First-principles data

## triclinic CoIrSb$_{2}$O$_{8}$ in P$\bar{1}$, biaxially strained by -0.75% in the (010) plane
DFT-r2SCAN results
density of states within about 0.4 eV of the Fermi level: 0.409 states/eV per atom
energy relative to the unstrained cell: 0.722 meV/atom
mean in-plane stress, positive in tension: -1.231 GPa

## hexagonal Hf$_{6}$CdBi$_{2}$ in P$\bar{6}$2m
SevenNet-l3i5 (machine-learned potential) results
remark: doubtful: it relaxed to a cell whose proportions differ from the given one's by over 8%
volume: 22.7 Å³/atom

## triclinic Zn$_{4}$Si$_{3}$GeO$_{12}$ in P$\bar{1}$, 7.5 GPa
DFT-HSE06 results
calculated band gap: 5.65 eV

## VRh in Pmma, on the lattice of NbRh
DFT-PBEsol results
calculated band gap: 0.00 eV

## trigonal Ga$_{3}$As$_{2}$Se in P$\bar{3}$m1
DFT (LDA) results
remark: doubtful: it includes the strain energy of another functional's geometry
formation energy: -0.18 eV/atom

## CoNi7 in I4/mmm
PET-OMat-S (machine-learned potential) results
bulk modulus: 199 GPa

## triclinic C$_{4}$H$_{5}$Br$_{3}$O$_{3}$ in P$\bar{1}$, 6 GPa
MS-PBEl results
calculated band gap: 3.61 eV

## hexagonal xenon (Xe) in P6$_{3}$/mmc, 1.5 GPa
DFT (LDA) results
volume: 43.3 Å³/atom

## SnZnGe2O6 in R3, R3 order with 100% unlike pairs
DFT-r2SCAN results
lattice constant a: 5.241 Å
lattice constant c: 13.27 Å
density: 6.710 g/cm³
mean distance to the nearest neighbour: 1.957 Å

## Mg2RhAl3 in R-3m, at 5 GPa
DFT-HSE06 results
density of states within about 0.2 eV of the Fermi level: 0.263 states/eV per atom

## Hf3TiC2S2 in P-3m1, P-3m1 order with 20% unlike pairs
PET-MAD-S 1.6 (machine-learned potential) results
volume: 14.3 Å³/atom

## trigonal Ti$_{4}$Ga$_{2}$GeC in P$\bar{3}$m1
DFT-PBEsol results
density of states within about 0.2 eV of the Fermi level: 0.691 states/eV per atom

## orthorhombic Sc$_{3}$IrGaAl$_{2}$SnGe in Ima2
DFT-HSE06 results
formation energy: -0.89 eV/atom

## trigonal SrTlO$_{6}$I in P312
DFT-r2SCAN results
electron effective mass: 0.44 m_e

## Ti6Y2N in P-3m1
DFT-PBEsol results
remark: without LO-TO splitting
highest zone-center phonon: 591 cm-1

## Na5HF4 in C2/m, +1% biaxial strain in the (010) plane
HSE06+BSE results
binding energy of the lowest direct exciton: 1.899 eV
energy of the lowest bright exciton: 4.689 eV
refractive index at 589 nm with excitons: 1.525

## monoclinic NbNO$_{2}$F$_{6}$ in C2/m, constrained to the VNO$_{2}$F$_{6}$ lattice
r²SCAN+D3(BJ) results
remark: doubtful
calculated band gap: 4.29 eV

## orthorhombic Co$_{2}$PtSnGe in Amm2, 6 GPa
DFT-r2SCAN results
magnetic moment: 0.00 μB/atom

## trigonal HfV$_{3}$Ga$_{2}$C$_{2}$ in P3m1
DFT-PBEsol results
density of states within about 0.2 eV of the Fermi level: 0.524 states/eV per atom

## monoclinic Tl$_{2}$GeBr$_{3}$Cl$_{2}$I in Cm, constrained to the Cs$_{2}$GeBr$_{3}$Cl$_{2}$I lattice
DFT-PBEsol results
calculated band gap: 0.85 eV

## triclinic C$_{4}$H$_{4}$GaI$_{3}$N$_{2}$ in P$\bar{1}$, 2 GPa
rVV10 results
volume: 17.0 Å³/atom
measured: C4H4GaI3N2 (P-1) at ambient pressure: volume 19.56 Å³/atom (123 K, diffraction)

## tetragonal HfSiC$_{2}$ in P$\bar{4}$m2
DFT-PBEsol results
remark: without LO-TO splitting
highest zone-center phonon: 747 cm-1

## HfPtSSe3 in Cm
PET-OMAD-S+D3(BJ) (machine-learned potential) results
volume: 20.4 Å³/atom

## tetragonal UPdSb$_{2}$ in P4/nmm
DFT-PBEsol results
lattice constant a: 4.304 Å
lattice constant c: 9.433 Å
density: 11.17 g/cm³
mean distance to the nearest neighbour: 2.910 Å